Calculated properties

Q: What does LDA give for Sr3HfTi2O9 [P4/mmm]?
A: The calculated bandgap is 1.6 eV.

As measured, unstrained KF (Fm-3m) has a band gap of 10.5 eV.
Q: What does r2SCAN give for carobbiite (potassium fluoride) (biaxial ε∥ = +3.6%, (111) plane)?
A: The calculated bandgap is 6.3 eV.

In experiments on MgZn3O4 (alloy, P63mc), the band gap is 3.83 eV (film, optical absorption).
Q: What does HSE06@PBE give for MgZn3O4 [Cm, monoclinic]?
A: The calculated bandgap is 3.1 eV.

Q: What does r2SCAN give for europium digermanide (EuGe2) [P6/mmm, hexagonal] (biaxial ε∥ = +3%, (0001) plane)?
A: The calculated bandgap is 0.0 eV.

Q: What does PBE0@PBE give for Ge2Si3 [Cm, monoclinic] (biaxial ε∥ = -2%, (010) plane)?
A: The calculated bandgap is 1.3 eV.

Q: What does HSE06 give for InAlAsP [P3m1, trigonal]?
A: The calculated bandgap is 1.4 eV.

Q: What does HSE06 give for In2Al2AsSb3 [Pmm2, orthorhombic]?
A: The calculated bandgap is 1.0 eV.

Q: What does r2SCAN give for MgTiSe3 [Cm, monoclinic] (remark: doubtful: the gap is so narrow that the bands may be crossed or inverted)?
A: The calculated bandgap is 0.1 eV.

Task: estimate the HSEsol result for ZrTi3O8 [P2, monoclinic] (at 10 gigapascals).
Answer: calculated bandgap 4.5 eV

Task: estimate the PBE result for HfTi2VSe8 [Pmmm, orthorhombic].
Answer: calculated bandgap 0.0 eV

Task: estimate the PBEsol result for MgCd2ZnO4 [Pm] (+0.8% biaxial strain in the (100) plane).
Answer: calculated bandgap 0.5 eV

Q: What does PBE+D3 give for Li9Sn4 [P63/mmc, hexagonal] (+1.6% biaxial (0001) strain at constant perpendicular cell length)?
A: The calculated bandgap is 0.0 eV.

Q: What does PBE give for Li7TaO6 [R3, rhombohedral] (biaxial ε∥ = +1%, (0001) plane)?
A: The calculated bandgap is 4.4 eV.

Measurements on GaAlO3 (alloy, R-3c) find a band gap of 6.45 eV (film, XPS energy-loss onset).
Task: estimate the PBE0@PBE result for monoclinic GaAlO3 [C2/m] (-3% biaxial strain in the (001) plane).
Answer: calculated bandgap 6.2 eV

Q: What does PBE give for ZrWO5 [I4mm, tetragonal]?
A: The calculated bandgap is 1.4 eV.

Task: estimate the PBE0@PBE result for a freestanding sheet of Pd2TeSeS2 (both in-plane lattice constants changed by +2%).
Answer: calculated bandgap 2.3 eV

Q: What does vdW-DF-cx give for Pd2SiGe [P21, monoclinic] (-1% [010] uniaxial strain)?
A: The calculated bandgap is 0.0 eV.

Q: What does PBEsol give for MnFeCo4Ni2 [P3m1, trigonal] (biaxial ε∥ = +1%, (0001) plane)?
A: The calculated bandgap is 0.0 eV.

Q: What does PBEsol give for RuPd2Ni3Si3 [Amm2] (-1.5% biaxial strain in the (001) plane)?
A: The calculated bandgap is 0.0 eV.

Q: What does GFN1-xTB (tight binding) give for a sheet of ZrS2 (+1.2% uniaxial strain in its plane, at right angles to a shortest lattice vector)?
A: The calculated bandgap is 1.1 eV.

Q: What does HSE06@PBE give for a sheet of GeS (+1.6% uniaxial strain in its plane, at right angles to a shortest lattice vector, other dimensions held)?
A: The calculated bandgap is 2.0 eV.

Task: estimate the vdW-DF2 result for Cu2GaAlS4 [I-4].
Answer: calculated bandgap 0.9 eV

Measurements on SrO (Fm-3m) find a band gap of 5.7 eV.
Task: estimate the HSE06@PBE result for B1 strontium monoxide.
Answer: calculated bandgap 5.0 eV

Q: What does r²SCAN+D3(BJ) give for Al4P3As [R3m, rhombohedral] ([1-100], [0001] shear strain component = +4.5%)?
A: The calculated bandgap is 1.5 eV.